YSc2InN4 (space group R3m); PET-MAD-S 1.6 (machine-learned potential); volume 12 Å³/atom
MoN (space group P63/mmc), -2% biaxial strain in the (0001) plane; PBE+rVV10L; volume 10 Å³/atom; vs experimental value: unstrained MoN (P63mc): volume = 10.01 Å³/atom (diffraction)
ordered In0.5Al0.5N (space group No. 156), +0.5% uniaxial strain along [0001]; GGA-PBE; volume 13 Å³/atom
TiPbSr2O6 (space group No. 99); SevenNet-0 (machine-learned potential) (remark: doubtful: it relaxed to a cell whose proportions differ from the given one's by over 8%); volume 15 Å³/atom
Pb2MgSe2Te (space group No. 44), -0.75% biaxial strain in the (010) plane; MACE-MPA-0 (machine-learned potential); volume 29 Å³/atom
Lu2ScIn9 (space group P-3m1), -2.4% biaxial strain in the (11-20) plane; PET-OMAD-S (machine-learned potential); volume 22 Å³/atom
B2 CoFe (space group Pm-3m); EAM (force field); volume 11 Å³/atom; vs experimental value: volume = 11.66 Å³/atom (diffraction)
TaCo2Ti (space group No. 123); SevenNet-0 (machine-learned potential) (remark: doubtful: it relaxed to a cell whose proportions differ from the given one's by over 8%); volume 14 Å³/atom